Simulation summary

Formula  Symmetry  Theory  Remark  Result  experiment
LiCo2As2  I4/mmm  r²SCAN  -  ΔH_f -0.29 eV/atom  -
ordered LiIn₀.₅Al₀.₅S₂  Pc, #7  r²SCAN  -  ΔH_f -1.31 eV/atom  -
CsCl-type TlBr  Pm-3m  HSE  -  calculated energy gap 2.46 eV  band gap = 2.66 eV (CsCl structure, 4.2 K, indirect, X6+ to R6-)
ZrNH  R3̄m, #166  r²SCAN  -  density 5.39 g/cm³; energy above the convex hull of competing phases 60 meV/atom; cohesive energy of the solid 5.51 eV/atom  -
YFe₃Co₂  Cccm, #66  r²SCAN  -  largest atom-resolved magnetic moment 2.80 μ_B; J_s 1.43 T; modulus of the electron spin polarization P(E_F) 58 %; FM stabilisation energy against the most favourable competing order 158 meV per magnetic atom  -
Ti(N3)Cl3  P-1  HSE  -  calculated energy gap 3.55 eV  -
VFe  Cmmm  r²SCAN  -  bulk modulus 173 GPa  VFe (Pm-3m): bulk modulus = 176 GPa (ultrasonic pulse-echo)
alpha-Sr₂CrO₄  I4/mmm, #139  r2SCAN+rVV10  -  largest atom-resolved magnetic moment 1.58 μ_B; J_s 0.00 T; modulus of the electron spin polarization P(E_F) 0.0 %; FM stabilisation energy against the most favourable competing order -16 meV per magnetic atom  -
Cs₃Sb  P6₃/mmc, #194  HSE06+D3  -  magnetic moment per atom 0.00 μB per atom  -
AgPN₂  I4̄2d, #122  HSEsol  -  calculated energy gap 3.43 eV  -
2H-NbSe₂  -  vdW-DF-cx  -  density 6.41 g/cm³; energy above the convex hull of competing phases 13 meV/atom; D(E_F) 0.99 per eV per atom  density = 6.3 g/cm³ (hexagonal, 298 K)
CeIrPt₂  P4/mmm, #123  r²SCAN  -  ΔH_f -0.83 eV/atom  -
Sr₂MnMoO₆  R3̄, #148  r²SCAN  -  magnetic moment per atom 0.00 μB per atom  -
AuCu3-type ScIn₃  Pm3̄m, #221  GGA-PBE  -  ΔH_f -0.31 eV/atom  -
BaWO₄  Cmcm, #63  r²SCAN  -  volume 19.2 Å3/atom  -
MnBe₄P  F4̄3m, #216  r²SCAN  -  calculated energy gap 0.00 eV  -
alpha-MnSe  -  GGA-PBE  -  volume 19.7 Å3/atom  volume = 20.66 Å³/atom (diffraction)
RbAgPd2O4  I4/mmm  r²SCAN  -  magnetic moment per atom 0.00 μB per atom  -
CeYSc₂O₆  Pmc2₁, #26  r2SCAN+U  the magnetic order is undecided  largest atom-resolved magnetic moment 0.94 μ_B; J_s 0.09 T; FM stabilisation energy against the most favourable competing order 0.0 meV per magnetic atom  -
TiBeC  P4/nmm  GGA-PBE  -  ΔH_f -0.39 eV/atom  -
BaNiCo3O8  R-3m  r2SCAN+U  -  ΔH_f -1.38 eV/atom  -
ordered CoTe₀.₅Se₀.₅  P6̄m2, #187  r2SCAN+rVV10  -  magnetic moment per atom 0.70 μB per atom  -
EuYbBe₂Si₂  P3̄m1, #164  r²SCAN  -  bulk modulus 70 GPa  -
Na₅Fe₄O₉  Imm2, #44  r2SCAN+U  -  largest atom-resolved magnetic moment 3.73 μ_B; J_s 0.05 T; FM stabilisation energy against the most favourable competing order -225 meV per magnetic atom  -
scheelite SrWO₄  -  r2SCANh  -  volume 14.6 Å3/atom  -
Ca₂LaH₇  P3m1, #156  r²SCAN  -  volume 12.5 Å3/atom  -
Sr₂BC₂N₂(CN)  P1̄, #2  r²SCAN  -  calculated E_g (direct) 1.61 eV  -
CsCa₃I₆  P1̄, #2  r2SCAN+rVV10  the crystal is unstable  reaction energy for release of solid iodine 2.50 eV per I atom  -
Ti2VAs2  I4/mmm  r²SCAN  -  bulk modulus 139 GPa  -
Zr5VSb3  P63/mcm  GGA-PBE  -  density 7.60 g/cm³; energy above the convex hull of competing phases 111 meV/atom; cohesive energy of the solid 5.44 eV/atom; D(E_F) 1.15 per eV per atom  -
NiCr₂Se₄  C2/m, #12  r2SCAN+rVV10  -  largest atom-resolved magnetic moment 2.79 μ_B; J_s 0.00 T; FM stabilisation energy against the most favourable competing order -43 meV per magnetic atom  -
CaCN2  I4/mcm  HSE  -  calculated energy gap 4.06 eV  -